Computed values

tetragonal Sn2Si3Ge5 (I-4m2), (001) in-plane biaxial strain of -2.4% by rSCAN (remark: doubtful) → strain energy per atom 12.00 meV atom⁻¹
orthorhombic InGaP2 (indium gallium phosphide) (Pmn2_1), (001) in-plane biaxial strain of -0.75% by PBE → volume 23.3 Å3/atom
monoclinic Cd2Sn4S3Se3 (P2/m), (100) in-plane biaxial strain of +1% by PBE (remark: doubtful: the gap is so narrow that the bands may be crossed or inverted) → computed Eg (direct) 0.097 eV
PbCd4Se5 (C2/m) by HSE06 → computed E_gap 0.76 eV
cubic SrTiO3 (Pm-3m), (001) in-plane biaxial strain of +1.5% by r2SCAN+D3(BJ) → computed E_gap 2.20 eV; vs measured: unstrained SrTiO3 (Pm-3m): band gap 3.2 eV (powder, photoelectrochemical photocurrent spectrum)
tetragonal SrRuO3 (strontium ruthenium oxide) (I4/mcm) by PBEsol → formation energy -1.89 eV atom⁻¹
trigonal Ge3SSe2 (P-3m1) by WC (remark: doubtful: it includes the strain energy of another functional's geometry) → formation energy -0.27 eV atom⁻¹
trigonal WSSe (P3m1), uniaxial strain ε = -0.75% along [11-20] by PBE+D3(BJ) → harmonic mean of the directional hole effective masses 0.745 m_e
cubic Lu-Y-Os-Zn compound LuYOsZn (F-43m) by PBE → lowest zone-center optical phonon frequency (negative if imaginary) 96.89 cm^-1
orthorhombic InB7N8 (Cmm2) by LDA (remark: doubtful) → harmonic mean of the directional hole effective masses 0.691 m_e
NbMo2ReS8 (niobium molybdenum rhenium sulfide), two-dimensional (2D) nanosheet, strained +1% along both in-plane axes by GFN1-xTB (tight binding) → computed E_gap 0.31 eV
PdFePt3Ni3 (P-4m2) by PBE → volume 13.5 Å3/atom